Calculated properties

rigid-ion Morse (force field) predicts that BaCaZr2O6 in Imm2 has a volume of 14.0 Å³/atom.
MS2 gives a (11-20) slab of CaCd2As2 in No. 164 (6.7 Å film) (remark: doubtful: it includes the strain energy of another functional's geometry) a surface energy of 0.76 J/m2.
DFT (r2SCAN) predicts that the (11-20) surface of InGaN2 in R-3m (9.4 Å film) has an electron affinity of 4.76 eV.
optB88-vdW gives Ga5N2SbAs2 in No. 1 (remark: doubtful) a density of states within about 0.4 eV of the Fermi level of 0.014 states/eV per atom.
CHGNet 0.3.0 (machine-learned potential) gives Li2CoTiO4 in No. 12 a shear modulus (Hill average) of 27.72 GPa, a Young's modulus (Hill average) of 75.07 GPa, a Poisson's ratio (Hill average) of 0.354, a longitudinal speed of sound in a polycrystal of 5.476 km/s, a transverse speed of sound in a polycrystal of 2.602 km/s and an elastic Debye temperature of 413.5 K.
DFT-PBEsol predicts that a (1 0 0) slab of Ga3Al2P3As2 in No. 44 (3.9 Å film) has a surface energy of 0.68 J/m2.
DFT-PBEsol gives anti-Ruddlesden-Popper Sr4Sb2O in I4/mmm (remark: doubtful) a mean electronic relative permittivity of 9.723 and a long-wavelength refractive index (mean over directions) of 3.118.
HSE06@PBE predicts that Mo2SSe3 in No. 156 has a calculated widest gap near the Fermi level of 1.267 eV and a calculated gap between filled and empty levels of 1.267 eV.
DFT-PBE gives iodine on the tellurium site (site 3 of 3) in WMoSTe3 in No. 156 (8.33% I) a calculated gap between filled and empty levels of 0.000 eV.
HSEsol predicts that the (11-20) surface of InAl2NP2 in P3m1 (5.6 Å film) has an electron affinity of 4.32 eV.
DFT (r2SCAN) predicts that Cd substituting for Al (site 3 of 4) in kyanite (Al2SiO5) in P-1 (1 in 8) has a net spin moment of the cell of 1 μB and a largest spin moment on one atom of 0.234 μB.
HSE06@PBE gives SiGe in R-3m a calculated smallest direct gap of 0.982 eV.
DFT-PBE predicts that In2Ga2Al2Sb5As in No. 6 (remark: doubtful: it includes the strain energy of another functional's geometry) has an energy of mixing from InGaAlAs3 and InGaAlSb3 in the Pm structure of 16.86 meV/atom.
DFT-PBEsol gives the (100) surface of β-tin-type InSb in I-4m2 (5.8 Å film) a work function of 4.44 eV. Experimentally, InSb (F-43m) has a work function of 4.77 eV (300 K, photoelectric emission).
DFT (r2SCAN) gives a neutral Zn vacancy in Mg5ZnO6 in Amm2 (48-atom cell, from the pure elements) (remark: doubtful: it includes the strain energy of another functional's geometry) a defect formation energy of 5.35 eV.
DFT-PBEsol gives In2BN3 in Cmc21 a volume of 11.3 Å³/atom.
DFT-PBEsol gives the (110) surface of CoNiSi2 in Pmm2 (8.6 Å film) a work function of 4.99 eV.
r²SCAN+rVV10 predicts that bromine on the sulfur site (site 1 of 4) in KCrAs2S7 in No. 5 (1 in 21) has a net spin moment of the cell of 8 μB and a largest spin moment on one atom of 2.852 μB.
optB88-vdW gives an atomically thin sheet of tetragonal iron monotelluride (1 layer) (remark: doubtful: it includes the strain energy of another functional's geometry) an energy of formation of 0.20 eV/atom.
DFT-PBEsol gives the (0001) surface of α-quartz SiO2 in P3221 (9.1 Å film) a surface energy of 2.40 J/m2. Experiment gives SiO2 (quartz, P3121) a mean surface energy of 0.78 J/m² (powder).
DFT (r2SCAN) predicts that a (1 0 0) slab of HfCoNiSi2 in No. 119 (7.5 Å film) has a density of states within about 0.2 eV of the Fermi level of 0.655 states/eV per atom.
DFT-PBEsol gives a (0 0 1) slab of potassium tetrathioantimonate (K3SbS4) in No. 217 (11.5 Å film) an electron affinity of 3.62 eV.
DFT (LDA) predicts that a (1 1 0) slab of rocksalt yttrium(III) nitride in No. 225 (8.6 Å film) (remark: doubtful: it includes the strain energy of another functional's geometry) has a surface energy of 2.60 J/m2.
DFT-PBE predicts that a neutral boron vacancy in w-boron nitride (36-atom cell) (remark: doubtful: the moment doesn't fit the electron count, so bands are partly filled on this k-mesh) has a net spin moment of the cell of 1.875 μB and a largest spin moment on one atom of 0.437 μB.
MACE-MPA-0 (machine-learned potential) gives a neutral cobalt vacancy in LuYCo4 in No. 216 (24-atom cell, from the pure elements) a defect formation energy of 1.70 eV.
PBE0@PBE gives an atomically thin sheet of Ga2TeSe in No. 164 (2 layers) an ionization energy of 6.06 eV.
HSE06@PBE predicts that the (010) surface of M'-YTaO4 in P2/c (5.5 Å film) has a calculated smallest direct gap of 6.614 eV. Experiment gives bulk YTaO4 (C2/c) an optical gap of 5.0 eV (single crystal, absorption edge from Tauc plots of polarized transmittance).
optB88-vdW predicts that a (0 0 1) slab of RhSn in No. 198 (10.2 Å film) (remark: doubtful: it includes the strain energy of another functional's geometry) has a surface energy of 0.88 J/m2.
PBE+D3(BJ) predicts that W2ReS6 in No. 8 has a lattice constant a of 12.22 Å, a lattice constant b of 3.137 Å, a lattice constant c of 9.408 Å, a density of 8.057 g/cm³, a mean distance to the nearest neighbour of 2.401 Å and a β of the conventional cell of 121.4 °.
rev-vdW-DF2 gives a neutral Nb vacancy in rock-salt NbC in Fm-3m (32-atom cell, Nb-rich) (remark: doubtful: it includes the strain energy of another functional's geometry) a defect formation energy of 5.00 eV.
DFT-PBE gives a (1 1 0) slab of PbGe in No. 216 (11.4 Å film) a mean distance to the nearest neighbour of 2.777 Å, a distance between the film's outermost nuclei of 9.775 Å and a shortest distance between two atoms of 2.751 Å.
PBE+D3(BJ) predicts that an atomically thin sheet of bismuth(III) iodide (BiI3) in No. 162 (1 layer) has an electron affinity of 3.89 eV.